Calculations on CuAl2-type Ta2Ni (I4/mcm) with r²SCAN yield a theoretical density of 15.03 g/cc, a mean nearest-neighbour (NN) spacing of 2.558 Å, a lattice parameter a of 6.195 Å, a lattice parameter c of 4.843 Å and an average distance from the Ni site to its 10 nearest neighbors of 2.586 Å. In the lab, it shows a = 6.216, c = 4.872 Å (diffraction).

Calculations on tetragonal BaRuCoAs2 (No. 119) with r²SCAN yield a theoretical density of 7.242 g/cc, a mean nearest-neighbour (NN) spacing of 2.581 Å, a lattice parameter a of 3.986 Å, a lattice parameter c of 12.91 Å and an average distance from the Ba site to its 16 nearest neighbors of 3.608 Å.

With GGA-PBEsol, we obtain for Ti2N (R-3m) a theoretical density of 4.982 g/cc, a mean nearest-neighbour (NN) spacing of 2.057 Å, a lattice parameter a of 2.991 Å, a lattice parameter c of 14.17 Å and an average distance from the Ti site to its 3 nearest neighbors of 2.057 Å. In experiments on Ti2N (P42/mnm), the density is 4.913 g/cm³ (X-ray density).

With HSE, we obtain for monoclinic Be2Ge2P3Bi (No. 5) a theoretical density of 4.940 g/cc, a mean nearest-neighbour (NN) spacing of 2.252 Å, a lattice parameter a of 12.04 Å, a unit-cell edge length b of 5.378 Å, a lattice parameter c of 5.397 Å and a lattice angle β of the conventional cell of 116.5 deg.